Compound & Symmetry & Case & Functional & Remark & Volume [Å³/atom] & lab value \\
\hline
Sc₄AuCuAgCd & R-3m & 2/2 SL & r2SCAN+D3(BJ) & - & 19.1 & - \\
Sr₂Ni₄GaGe & P2₁/m & 2/2 SL & PET-OMat-S (machine-learned potential) & - & 19.5 & - \\
LaAlSe₂ & Pm & - & PBEsol & - & 23.8 & - \\
ordered IrSn₀.₅Ge₀.₅ & P-6m2 & 1/1 SL & PET-OMat-S (machine-learned potential) & - & 18.3 & - \\
VAg₂ & C2/m & - & PBEsol & - & 15.9 & - \\
ordered Ba₀.₅Ca₀.₅Au₃Ga & P4mm & 1/1 SL & r²SCAN & - & 22.5 & - \\
YSn & Cmcm & - & r²SCAN & - & 27.5 & - \\
Pd₆SnPb & Fm-3m & 1/1 SL & PET-MAD-S 1.6 (machine-learned potential) & - & 16.5 & - \\
Sr₂Y₂CuAgSeSTe₄ & Cm & 2/2 SL & r²SCAN & - & 27.9 & - \\
TiSnSe4 & C2/m & - & rev-vdW-DF2 & - & 24.1 & - \\
MnCdSe₂ & P-3m1 & 3/3 SL & PBEsol & not the ground state & 20.3 & - \\
CrRh₃Zn₂ & P4/mmm & - & PBEsol & - & 13.1 & - \\
Au₃GaSe₄ & I-42m & - & PET-OMat-S (machine-learned potential) & - & 25.8 & - \\
CaMgSbH & P-6m2 & - & TM & - & 20.1 & - \\
AgAu & Pmma & 1/1 SL & HISS & - & 17.6 & - \\
KAuAl₂O₄ & P-6m2 & 1/1 SL & r²SCAN & - & 11.0 & - \\
SnGeSe4 & I-4 & 1 + 1 superlattice & PBEsol & - & 28.6 & - \\
Gd₂MoO₂ & I4/mmm & - & PBEsol & - & 19.0 & - \\
ordered WSi₀.₅Ge₁.₅ & Amm2 & - & HSE06 & - & 14.5 & - \\
MoPt2 & I4/mmm & - & PBEsol & - & 15.0 & MoPt2 (Immm): volume 14.77 Å³/atom (diffraction) \\
SrMgNiPdSi₂ & P2/m & 1/1 SL & r²SCAN & - & 18.4 & - \\
wurtzite InP & P6₃mc & - & r²SCAN & - & 25.7 & InP (F-43m): volume 25.41 Å³/atom (diffraction) \\
SrNi₂Ge & Pmmn & - & PET-OMat-S (machine-learned potential) & - & 19.3 & - \\
Ni3Pd3Cd2 & P-6m2 & 1 + 1 superlattice & MACE-MPA-0 (machine-learned potential) & - & 15.1 & - \\